DFT results

TaAuS3 (space group Cmcm), at 16 GPa; DFT (r2SCAN); average volume per atom 16.5 Å³ per atom
palmierite-type Mo2PbK2O8, on the lattice of Tl2PbMo2O8; DFT (r2SCAN) (remark: doubtful); conduction-band effective mass 1.61 m_e
SiGeO4 (space group I-4), +5.4% shear strain between [100] and [001]; GLLB-SC; conduction-band effective mass 0.61 m_e
Hf4CrC2N3 (space group I4mm); DFT-PBEsol (remark: not the ground state); average volume per atom 11.2 Å³ per atom
Cd3Mg2S5 (space group I-4m2); DFT (r2SCAN); hole conductivity effective mass (directional harmonic mean) 0.547 m_e
GaAlV6 (space group P-4m2), -1% biaxial strain in the (001) plane; MS-PBEl; magnetic moment 0.33 μB per atom
Mo2Sr3Se7 (space group I4/mmm); DFT (LDA); D(E) averaged from about 0.4 eV below to about 0.4 eV above EF 0.773 states/eV per atom; spin polarization near the Fermi level 17.47 %; largest local magnetic moment (spin contribution) 0.698 μB
C13H9NSe (space group P2_12_12_1); r2SCAN+D3(BJ); length of lattice vector a 5.797 Å; length of lattice vector b 8.732 Å; cell length c 19.88 Å; ρ 1.704 g/cm^3; avg. NN distance rNN 1.175 Å; shortest bond length from C to its first coordination sphere 1.081 Å; vs experimental value: a = 5.888, b = 8.761, c = 20.308 Å (163 K, diffraction, on the paper's own axes)
In2AgAu2Pd3 (space group R3m); optB88-vdW; D(E) averaged from about 0.2 eV below to about 0.2 eV above EF 0.349 states/eV per atom
MgSn2O3 (space group Pmn2_1); r2SCAN+D3(BJ); conduction-band effective mass 0.41 m_e
MnCuNaSe2 (space group Cm), +1.6% biaxial strain in the (001) plane; DFT-PBEsol; average volume per atom 20.3 Å³ per atom
BaMoSe3 (space group Pm-3m); DFT (r2SCAN); calculated band gap 0.00 eV
Li3NaO4 (space group P1), P1 order; DD-r2SCANH (remark: doubtful: the cells may differ in a second way, such as a distortion that only some of them made, so their differences needn't come from the stated change); calculated band gap 6.91 eV
VWZr2S8 (space group Pmm2); HSE06+D3(BJ); magnetic moment 0.08 μB per atom
TaSe2 (space group R-3m), -1.6% biaxial strain in the (0001) plane; r2SCAN+D3(BJ); D(E) averaged from about 0.2 eV below to about 0.2 eV above EF 0.492 states/eV per atom; average electron speed at the Fermi level 5.414 10⁵ m/s; strain energy per atom 5.989 meV atom⁻¹; average in-plane normal stress (+ tensile, − compressive) -2.725 GPa
Nb6Sc2AsP3 (space group Amm2); WC; calculated band gap 0.00 eV